## trigonal Ga2Al2NP3 (space group P3m1)
TASK results
hole effective mass (harmonic mean over directions): 0.361 m_0

## CrAl (space group Fd-3m), +3% biaxial strain in the (110) plane, other dimensions held
rMS-RPBEl results
theoretical band gap: 0.29 eV

## YCuPb (space group P63/mmc)
DFT-PBEsol results
DOS near EF (about ±0.2 eV): 0.356 states/eV per atom

## orthorhombic La6In2SnGe (space group F222)
DFT-r2SCAN results
E_form: -0.67 eV atom⁻¹

## orthorhombic VPdPt (space group Pmmm)
DFT-r2SCAN results
DOS near EF (about ±0.4 eV): 0.735 states/eV per atom

## MnFe2Si (space group Pm-3m)
PET-OMat-S (machine-learned potential) results
remark: not the ground state
average volume per atom: 10.8 Å³/atom
measured: MnFe2Si (Fm-3m): volume 10.92 Å³/atom (diffraction)

## monoclinic Ru3Ni3Ge2Si2 (space group Cm), with the lattice vectors of Co3Ni3Ge2Si2
DFT-r2SCAN results
DOS near EF (about ±0.2 eV): 0.565 states/eV per atom

## cubic ScSi2 (space group Fm-3m)
r²SCAN-L results
DOS near EF (about ±0.2 eV): 0.502 states/eV per atom
mean Fermi velocity ⟨vF⟩: 7.282 10⁵ m/s
total-energy difference E − E_Cmcm: 589.5 meV/atom

## Na2ZrSeO6 (space group R-3), +2% biaxial strain in the (0001) plane, other dimensions held
DFT-PBEsol results
mean in-plane normal stress in the tension-positive convention: 6.591 GPa

## tetragonal BeZnPb2As4 (space group I-42m)
PBEsol+D3 results
average volume per atom: 24.0 Å³/atom

## BaTl2O4 (space group Cmcm), +0.5% uniaxial strain along [001]
DFT-PBEsol results
DOS near EF (about ±0.4 eV): 0.234 states/eV per atom
energy difference ΔE with respect to the unstrained lattice: 0.102 meV/atom
longitudinal stress in uniaxial tension (+) or compression (−): 0.470 GPa

## MgHg3Se3Te (space group Amm2)
DFT-PBEsol results
lowest q = 0 optical phonon frequency ν_opt (minus sign if imaginary): 14.09 cm⁻¹

## NaBe2Zn2P3 (space group R3m), R3m order with 67% unlike pairs
DFT-PBEsol results
E_form: -0.26 eV atom⁻¹

## rhombohedral CuGaSi2O6 (space group R3)
DFT-r2SCAN results
remark: doubtful
hole effective mass (harmonic mean over directions): 4.577 m_0

## Mo2W2S7Te (space group P3m1), +0.8% uniaxial strain along [11-20]
GFN1-xTB (tight binding) results
hole effective mass (harmonic mean over directions): 0.896 m_0

## tetragonal La2Pd4GeSb3 (space group P-4m2)
DFT-r2SCAN results
E_form: -0.95 eV atom⁻¹